Simulation summary

## ZrTiN2 (space group #123), 1/1 SL
DFT (PBE) results
volume: 11 Å³ per atom

## BaAlGeH (space group #156), under an applied pressure of 8 GPa
PET-MAD-S 1.6 (machine-learned potential) results
remark: without LO-TO splitting
top optical phonon: 1375 cm⁻¹
observed: BaAlGeH (P3m1) at ambient pressure: highest zone-centre phonon = 1250 cm⁻¹ (powder, infrared and inelastic neutron scattering)

## InAl3P2As2 (space group P-4m2)
PBE0 results
calculated smallest direct gap: 2.741 eV

## dihafnium silicide (Hf2Si) (space group #140), with the lattice vectors of Hf2Ge
DFT (PBEsol) results
resistivity times mean free path, ρλ (along c): 10.81 10⁻¹⁶ Ω m²

## TiSiC2 (space group #115), +2% (110) biaxial strain
rSCAN results
energy relative to the unstrained cell: 5.652 meV/atom
mean in-plane stress, positive in tension: 3.911 GPa

## NaCl-type strontium selenide
r2SCANh results
calculated band gap: 3.1 eV
observed: optical gap = 3.73 eV (NaCl type, 300 K, absorption edge)

## CuNiAl2 (space group #225)
DFT (PBEsol) results
elastic constant C44: 117.0 GPa
Poisson's ratio (Hill average): 0.310
longitudinal speed of sound in a polycrystal: 6.377 km/s
transverse speed of sound in a polycrystal: 3.347 km/s
elastic Debye temperature: 483.6 K